Crystal, Symmetry, Case, experimental value, Functional, Remark, Semilocal IP [eV], Semi-local DFT electron affinity (EA) [eV]
zinc-blende cadmium sulfide, F-43m, (1 1 0) face, "CdS (P63mc): electron affinity = 4.8 eV (single crystal, photoemission); CdS (phase not stated): ionisation energy = 6.7 eV (single crystal, (110) face, 1x1 surface)", r²SCAN+rVV10, -, 6.29, 4.78
BaCaPb, Pnma, (010) surface, -, r²SCAN+rVV10, -, 3.29, 2.81
PbBe₂SiP₄, I-4, (1 1 0) face, -, r²SCAN+rVV10, from the mean of two faces 0.4 eV apart, 5.40, 5.21
MgPbO₃, R-3, "(0001) face, against: InP", -, r2SCAN meta-GGA, about 0.5 eV more on a face of like energy, 6.36, 4.82